DFT results

* Mo [Fm-3m]: GGA-PBE mass per unit volume 9.968 g/cm³, average nearest-neighbor distance 2.827 Å, unit-cell edge length a 3.999 Å, mean bond length between the Mo site and its 12 nearest neighbours 2.827 Å; vs lab value: Mo (bc cubic, Im-3m): density 10.2 g/cm³ (293 K)
* MgSnS2, 2D sheet, +4% uniaxial strain along the shortest lattice vector: GGA-PBE (remark: doubtful) VBM depth below vacuum 6.2 eV
* villiaumite (sodium fluoride): GW (G0W0@PBE) calculated energy band gap 10.8 eV; vs lab value: band gap 11.5 eV
* InAlSb2 [Cm], -2% uniaxial strain along [001]: GGA-PBEsol unit-cell edge length a 16.74 Å, unit-cell edge length b 4.494 Å, lattice parameter c 10.46 Å, mass per unit volume 5.066 g/cm³, average nearest-neighbor distance 2.697 Å, minimum first-shell coordination distance d_min of Sb 2.645 Å
* Pb2RuTaO6 [P4/mmm, no. 123], -1% [001] uniaxial strain: MACE-MPA-0 (machine-learned potential) average volume per atom 13 Å³ per atom
* K2SeBr6 [Fm-3m], +1% uniaxial strain along [110], other dimensions held: r²SCAN calculated smallest direct gap 2.246 eV
* CdAl2SnO6 [P-3m1]: MACE-MPA-0+D3(BJ) (machine-learned potential) polycrystalline shear modulus in the Voigt-Reuss-Hill approximation 50.58 GPa, E_VRH 133.0 GPa, elastic stiffness coefficient c11 254.4 GPa, elastic stiffness coefficient c12 118.1 GPa, elastic stiffness coefficient c13 105.0 GPa, elastic stiffness coefficient c33 99.10 GPa
* Pb2SnHfO6 [R3m]: GGA-PBEsol (remark: doubtful) shortest Pb–X distance (X any atom) 2.469 Å